[PET-OMat-S+D3(BJ) (machine-learned potential)] Re3Te2Se2Br (space group #2): shear modulus (VRH average) = 16.60 GPa, Hill-averaged Young's modulus = 42.59 GPa
[r2SCAN+rVV10] TaNbWS6 (space group #8), ultrathin sheet, layer count 1: electron affinity (EA) = 5.81 eV
[PBEsol] alpha-MnTe (space group P63/mmc), (11-20) surface, 6.3 Å film (remark: not the ground state): magnetic moment = 2.09 Bohr magnetons per atom
[r2SCAN] Co2CuAl, (001)-oriented film, approximately 8 Å thick, indexed in the ordered unit cell, with Ti on the outermost Al sites (remark: doubtful): DOS within ~0.2 eV of E_F = 0.728 states/eV per atom, spin polarization around the Fermi energy = -39.40 %, highest spin magnetic moment among all atomic sites = 1.652 μB
[PBE0@PBE] SnSiO4 (100) surface (space group #31), 8.9 Å thick layer: calculated E_gap = 2.98 eV
[LDA] zinc-blende gallium(III) phosphide (110) surface, 7.7 Å thick layer: electron affinity (EA) = 4.38 eV; vs measured: electron affinity = 3.45 eV (single crystal, (110) face, cleaved surface, approximate preliminary value, photoemission)
[AM05] Th3Co3SnPb2 (space group #38) (remark: doubtful: it includes the strain energy of another functional's geometry): enthalpy of formation = -0.38 eV per atom
[r2SCAN] NbW3 (010) surface (space group #65), 4.5 Å thick layer: calculated E_gap = 0.00 eV
[MACE-MPA-0 (machine-learned potential)] HfWN2 (space group P-6m2), (11-20) surface, 7.4 Å film: surface energy γ = 1.18 J/m²
[MACE-MPA-0+D3(BJ) (machine-learned potential)] InGa5Te5Se (space group Cm), sheet, 2 layers: cleavage energy E_cl = 0.33 J/m²
[PBE+D3(BJ)] InAlO3 (space group C2/m): calculated minimum direct energy gap = 2.624 eV
[optB86b-vdW] MoSi2 (moly disilicide), (001)-oriented film, roughly 8 Å in thickness, outermost Si sites occupied by Ge: DOS within ~0.2 eV of E_F = 0.555 states/eV per atom
[LDA] LaB6 (lanthanum hexaboride) (space group #221), (111) surface, 7.2 Å thick layer: work function φ = 4.63 eV; vs measured: work function = 2.8 eV (single crystal, (111) face, 300 K, field-emission retarding potential)
[PBEsol] elpasolite dipotassium sodium aluminum hexafluoride, neutral F vacancy (VF), 40-atom supercell, referenced to the pure elements: formation enthalpy = 6.67 eV
[PET-MAD-S 1.6 (machine-learned potential)] CsKSnCl6 (space group #216): elastic Debye temperature θ_D = 159.7 K
[vdW-DF] PtPdSi2 (010) surface (space group #31), 5.5 Å thick layer: DOS within ~0.2 eV of E_F = 0.585 states/eV per atom
[PBEsol] Mg2GeSiO6 (space group #146), neutral Ge vacancy (VGe), supercell of 40 atoms: average outward relaxation of the first-neighbor shell around the defect = 0.192 Å, largest atomic shift in the host crystal = 0.326 Å
[LDA] MoSi2-type FeAl2 (100) surface, 4.5 Å thick layer (remark: doubtful): work function φ = 4.21 eV
[HSEsol] Bi2Sb2Se3Te3, ultrathin sheet: calculated E_gap = 1.26 eV
[PBE+D3(BJ)] rock-salt InSe (space group Fm-3m): DOS within ~0.4 eV of E_F = 0.432 states/eV per atom
[PBEsol] GeSiO4 (space group #4): length of lattice vector a = 4.976 Å, lattice parameter b = 5.012 Å, unit-cell edge length c = 7.020 Å
[PBE] In3Ga2P4As (space group R3m), (11-20) surface, 6.2 Å film: valence band maximum below the vacuum level = 5.22 eV
[PBEsol] GeSi2C2Sn (010) surface (space group #8), 5.2 Å thick layer: surface energy γ = 1.49 J/m²
[LAK] tetragonal hafnium dioxide (100) surface, 3.6 Å thick layer: electron affinity (EA) = 1.96 eV; vs measured: HfO2 (phase not stated): electron affinity = 2.7 eV